## AlIn5Te3Se3, sheet
LAK results
remark: doubtful
electron affinity: 3.66 eV

## CdZnTe2, (110) surface slab, ca. 9 Å thick, outermost tellurium exchanged for selenium
HSE06@PBE results
electron affinity: 3.92 eV

## Ga2Al3P2As3 (100) (space group Imm2), d_slab = 7.9 Å
HSEsol results
electron affinity: 4.06 eV

## B2 CsCl (110), d_slab = 8.6 Å
HSE06@PBE results
electron affinity: 0.84 eV

## α-quartz SiO2 (space group P3121), (0001) surface, 12.7 Å film
HSE06@PBE results
electron affinity: 4.05 eV
measured: SiO2 (phase not stated): electron affinity = 0.9 eV

## In3GaTe2Se2 (100) (space group C2), d_slab = 8.1 Å
hybrid DFT (HSE06) results
remark: doubtful: the cells may differ in a second way, such as a distortion that only some of them made, so their differences needn't come from the stated change
electron affinity: 4.36 eV

## BiSbS3 (space group R3m), free-standing 2D crystal, 1L
DFT (LDA) results
electron affinity: 5.56 eV

## orthorhombic GeSe, free-standing 2D crystal, 1L
DFT (LDA) results
electron affinity: 3.53 eV
measured: GeSe (Pnma): electron affinity = 4.27 eV (ionisation energy less the band gap)

## Mg2CdZnO4 (space group Cm), (010) surface, 8.4 Å film
WC results
electron affinity: 3.82 eV

## Ga3Al2P5 (space group R3m), (11-20) surface, 5.8 Å film
DFT (PBEsol) results
electron affinity: 5.08 eV

## zinc-blende AlAs (110), d_slab = 4.0 Å
r²SCAN+D3(BJ) results
electron affinity: 3.63 eV
measured: AlAs (zincblende, F-43m): electron affinity = 3.5 eV (298 K)

## GaAlN2 (11-20) (space group P3m1), d_slab = 9.4 Å
PBE+D4 results
electron affinity: 3.44 eV